Calculated properties

* NbTaK2O6 (P4/mmm, tetragonal), 10 GPa: DFT (LDA) volume 11.8 Å³/atom
* In4NPSb2 (R3m), at 1 GPa: DFT-PBE volume 28.1 Å³/atom
* lithium niobate-type FeTiO3: DFT-PBE volume 10.4 Å³/atom; vs measured: FeTiO3 (R-3): volume 10.53 Å³/atom (diffraction)
* L12 ZnPt3 (Pm-3m, cubic): CHGNet 0.3.0 (machine-learned potential) volume 15.2 Å³/atom; vs measured: volume 14.75 Å³/atom (diffraction)
* AlBNAs (P-6m2, hexagonal): DFT (LDA) volume 16.4 Å³/atom
* PtCdSeTe (P4/mmm): DFT-PBEsol volume 21.7 Å³/atom
* AgCu2I3 (I-4m2): GFN1-xTB (tight binding) volume 31.6 Å³/atom
* ZnSrAsF (P4/nmm, tetragonal): PBE+D4 volume 19.2 Å³/atom
* Al2In2P3As (R3m, rhombohedral), (0001) plane strained biaxially by -2.4%: GFN1-xTB (tight binding) volume 23.0 Å³/atom
* HGaO2 (P2_13, cubic): DFT-PBEsol volume 7.5 Å³/atom; vs measured: HGaO2 (Pnma): volume 8.19 Å³/atom (diffraction)
* Rb4HCl3 (P4/mmm, tetragonal), (100) plane strained biaxially by -1%: PET-MAD-S 1.6 (machine-learned potential) volume 34.3 Å³/atom
* HfTiZr2O8 (I-42m), +2.25% biaxial strain in the (001) plane: PET-OMat-S (machine-learned potential) volume 11.6 Å³/atom
* YSc2AlN4 (Cm), -0.75% biaxial strain in the (100) plane: PET-OMAD-S (machine-learned potential) volume 11.2 Å³/atom
* Ba2ZrSnO6 (P4/mmm), +2% uniaxial strain along [110]: DFT (LDA) volume 14.2 Å³/atom
* CoPd3Ge2Si2 (Pm), at 3 GPa: DFT-PBEsol volume 14.1 Å³/atom
* CaCu5-type LaNi5 (P6/mmm), +0.5% biaxial strain in the (0001) plane: CHGNet 0.3.0 (machine-learned potential) volume 14.3 Å³/atom; vs measured: unstrained LaNi5 (P6/mmm): volume 14.42 Å³/atom (diffraction)
* Pb4HgSe5 (I4/mmm): GFN1-xTB (tight binding) volume 25.5 Å³/atom
* Mn2HgO4 (C2/c, monoclinic): DFT-PBE volume 12.6 Å³/atom
* gamma-CuTi, (100) plane strained biaxially by -0.5%: PET-OMat-S (machine-learned potential) volume 14.3 Å³/atom; vs measured: unstrained CuTi (P4/nmm): volume 14.22 Å³/atom (diffraction)
* RuSi2 (Fm-3m): SCAN volume 14.8 Å³/atom
* AlGaO3 (Cm, monoclinic), -0.8% uniaxial deformation along [001]: PET-OMat-S+D3(BJ) (machine-learned potential) volume 10.1 Å³/atom
* anti-Ruddlesden-Popper Ca4Sb2O (I4/mmm, tetragonal), (001) plane strained biaxially by +0.8%: CHGNet 0.3.0 (machine-learned potential) volume 25.9 Å³/atom; vs measured: unstrained Ca4Sb2O (I4/mmm): volume 25.53 Å³/atom (diffraction)
* AgPdRb2F6 (Fm-3m, cubic): vdW-DF-cx volume 16.2 Å³/atom
* rhombohedral graphite (C) (R-3m, rhombohedral), C2/m symmetry prior to optimization: rev-vdW-DF2 volume 8.7 Å³/atom; vs measured: volume 8.74 Å³/atom (diffraction)